In2AlP3 in P3m1, No. 156, V_Al (q = 0) defect, supercell of 24 atoms; PBE (remark: doubtful: the moment doesn't fit the electron count, so bands are partly filled on this k-mesh); net spin moment of the cell 1.194 μB; largest spin moment on one atom 0.197 μB
A15 Nb3Pb; PBEsol; volume 19 Å³ per atom [measured: volume 18.30 Å³/atom (diffraction)]
L10 FePt, +1.6% biaxial strain in the (001) plane; PBE; density of states within about 0.4 eV of the Fermi level 0.785 states/eV per atom; spin polarisation near the Fermi level -49.84 %; largest spin moment on one atom 3.001 μB [measured: FePt (P4/mmm): ordered moment 2.8 μB (for Fe, by neutron diffraction, on a bulk sample)]
SrPbBa2Ti4O12 in I4/mmm, No. 139; PBE+U (remark: doubtful); hole mass (harmonic mean over directions) 1.222 m_e
WP2 in Cmc21, (010) surface, 5.6 Å film; PBEsol; mean distance to the nearest neighbour 2.302 Å; distance between the film's outermost nuclei 4.590 Å; shortest distance between two atoms 2.224 Å
B2 RhAl in Pm-3m, Ir substituting for Rh, 1 in 16; r2SCAN+SOC; density of states within about 0.4 eV of the Fermi level 0.279 states/eV per atom
BN, neutral N vacancy in a sheet, under +1.6% of biaxial strain in its plane, 32-atom cell, N-rich; MACE-MPA-0+D3(BJ) (machine-learned potential); defect formation energy 6.2 eV
GaPO4(100) slab in I-4, No. 82, 4.9 Å thick film; PBEsol; electron affinity 5.2 eV
MnP-type VS(100) slab, 8.8 Å thick film; PBE; work function 5.0 eV
TiSTe, Cl substituting for S in a sheet, under +3% of biaxial strain in its plane, 1 in 12; PBEsol; substitution energy -0.2 eV
InP, (110) film, about 8 Å thick; PBEsol; ionization potential 5.2 eV
β-Si3N4(0001) slab, 7.3 Å thick film; PBEsol+D3(BJ) (remark: doubtful: it includes the strain energy of another functional's geometry); surface energy 3.4 J/m² [measured: Si3N4 (phase not stated): mean surface energy 1.8 J/m² (clean powder)]
L12 PtAu3 in Pm-3m, No. 221, V_Au (q = 0) defect, in the platinum-rich limit, using a cell of 32 atoms; r²SCAN (remark: doubtful); defect formation energy 0.9 eV
MoPb2 in P6222, (0001) surface, 12.6 Å film; MACE-MPA-0 (machine-learned potential); surface energy 0.4 J/m²
ReSTe in P6_3mc, No. 186; PBE+D3(BJ); lowest optical phonon at the zone centre (negative if imaginary) 23.96 cm⁻¹
anatase (TiO2), (100) facet, 5.7 Å thick film; PBEsol; surface energy 0.8 J/m² [measured: TiO2 (anatase, I41/amd): mean surface energy 0.74 J/m² (anhydrous surface)]
CoCuGe2(100) slab in Pmn2_1, No. 31, 3.5 Å thick film; vdW-DF2; density of states within about 0.2 eV of the Fermi level 0.982 states/eV per atom
MgCd3Zn4O8 in P3m1, No. 156; PBEsol; mean electron mass 0.10 electron masses
HgZnS2 in P3m1, (11-20) surface, 4.0 Å film; HSE06@PBE; computed smallest direct gap 3.153 eV
GaSc2SbSeTe5 in Pm; PBE; mean distance from Sb to its 6 nearest neighbours 3.058 Å; mean distance from Sc to its 6 nearest neighbours 2.900 Å
TaNbN2(11-20) slab in P-6m2, No. 187, 8.8 Å thick film; PBE (remark: doubtful: it includes the strain energy of another functional's geometry); surface energy 3.1 J/m²
WS3 in P4/ncc, No. 130, 2D slab, 3L; HSE06@PBE; ionization potential 5.9 eV
Ti2CN in Pmmn, (100) surface, 6.0 Å film; optB88-vdW; computed band gap 0.0 eV
TaSnSe4 in P2/m, No. 10, 2D slab, 2L; PBE+D3(BJ); work function 5.3 eV
HfSiC2 in P3m1, No. 156, V_C (q = 0) defect (site 4 of 6), 36-atom cell, chemical potentials of the pure elements; MACE-MPA-0 (machine-learned potential); defect formation energy 0.6 eV
hP12-WB2 in P63/mmc, Ta substituting for W, 25% Ta; PBE; density of states within about 0.4 eV of the Fermi level 0.266 states/eV per atom
TaSiC2 in P3m1, No. 156, P_C defect (next to 3 Si and 1 Ta), P doping level: 25%; PBEsol; density of states within about 0.4 eV of the Fermi level 0.249 states/eV per atom
Sb2S3 in C2/m, No. 12, 2D slab, layer count 1; PET-OMAD-S+D3(BJ) (machine-learned potential); energy of formation -0.3 eV per atom
TaNb3Se8 in P2/m, No. 10; PBE; density of states within about 0.4 eV of the Fermi level 0.639 states/eV per atom
GaAlAs2(010) slab in Cm, No. 8, 10.0 Å thick film; PBEsol; electron affinity 4.0 eV
MnP-type NiSi(100) slab in Pnma, No. 62, 5.1 Å thick film; PBEsol; mean distance to the nearest neighbour 2.263 Å; distance between the film's outermost nuclei 4.160 Å; shortest distance between two atoms 2.248 Å
cubic CdTe in F-43m, No. 216; PW91; computed widest gap near the Fermi level 0.814 eV; computed gap between filled and empty levels 0.814 eV [measured: band gap 1.44 eV (β, 300 K)]